Simulation summary

LaIBr2 in Cmc21 | rVV10 | lowest q = 0 optical phonon frequency ν_opt (minus sign if imaginary): 47.16 cm⁻¹
Ta2Pd in I4/mcm | HSE06 | density of states within about 0.2 eV of the Fermi energy: 0.704 states/eV per atom
KSbTe2 in R-3m | PET-OMAD-S+D3(BJ) (machine-learned potential) | cell volume per atom: 32.8 Å^3/atom
Ba2LiAgP2 in C2/m | r²SCAN | E_form: -1.00 eV/atom
LaNiGa in C2/m | SevenNet-l3i5 (machine-learned potential) | cell volume per atom: 20.4 Å^3/atom [experimental value: LaNiGa (P21/c): volume = 20.64 Å³/atom (diffraction)]
LaTiSiGe2 in I-4m2 | PBEsol | elastic constant C33: 109.0 GPa | elastic constant C44: 58.71 GPa | unscreened plasma energy averaged over polarisation directions: 2.693 eV | unscreened plasma energy in the basal plane: 2.943 eV | ħω_p,c: 2.105 eV | mean ρ0 × λ over crystal directions: 17.73 10⁻¹⁶ Ω m²
TiCoAgCu in P4mm | HSE06 | computed bandgap: 0.00 eV
Mg2RuGa in P63/mmc | HSE12s | computed bandgap: 0.00 eV
ScHfB4 in Immm | PBEsol | density of states within about 0.2 eV of the Fermi energy: 0.197 states/eV per atom | Voigt–Reuss–Hill shear modulus: 235.7 GPa | VRH Young's modulus: 528.0 GPa | unscreened plasma energy averaged over polarisation directions: 5.407 eV | mean ρ0 × λ over crystal directions: 12.54 10⁻¹⁶ Ω m² | Voigt-Reuss-Hill Poisson ratio ν_VRH: 0.120
Ga2PAs in P3m1 | PET-OMAD-S (machine-learned potential) | direction-averaged lattice contribution to the thermal conductivity at 300 K: 31.37 W/m-K | lattice thermal conductivity perpendicular to the c axis at 300 K: 33.41 W/m-K | phonon thermal conductivity along the c-axis at 300 K: 27.28 W/m-K | average lattice thermal conductivity of the isotopically pure crystal at 300 K: 32.06 W/m-K [experimental value: GaP0.5As0.5 (alloy, F-43m): thermal conductivity = 0.14 W/(cm K) (polycrystal, 273 K, Te-, Se- or Si-doped, n = 2-4e18 cm-3)]
Ta2AlCo5 in C222 | r²SCAN | cell volume per atom: 12.6 Å^3/atom
CoAl in P6/mmm | optB86b-vdW | magnetic moment: 0.26 μB/atom